Calculated properties

crystal & functional & V/N [Å³ per atom] & measured \\
\hline
rocksalt yttrium phosphide & MACE-MPA-0 (machine-learned potential) & 22.8 & volume 22.69 Å³/atom (diffraction) \\